{"compound": "La2LuO3", "space_group": "P-3m1", "method": "r2SCAN meta-GGA", "ΔEf [eV/atom]": -3.07}
{"compound": "Ca2PdPt", "space_group": "Fm-3m", "method": "OFR2", "ΔEf [eV/atom]": -0.74}
{"compound": "PtSi", "space_group": "Cmcm", "method": "optB88-vdW", "ΔEf [eV/atom]": -0.52, "measured": "PtSi (Pnma): formation enthalpy = -120 kJ/mol, or -0.62 eV/atom (298.15 K)"}
{"compound": "TiAu2", "space_group": "P4/nmm", "method": "DFT-LDA", "ΔEf [eV/atom]": -0.33}
{"compound": "As4Ga2In5P3", "space_group": "R3m", "method": "PET-OMAD-S (machine-learned potential)", "ΔEf [eV/atom]": -0.21}
{"compound": "Hf3MgN", "space_group": "Pm-3m", "method": "r2SCAN+SOC", "ΔEf [eV/atom]": -0.70}
{"compound": "PdPtRb4Se4", "space_group": "C2/m", "method": "r2SCAN meta-GGA", "ΔEf [eV/atom]": -1.06}
{"compound": "CNZr2", "space_group": "P4mm", "method": "r2SCAN meta-GGA", "ΔEf [eV/atom]": -1.55}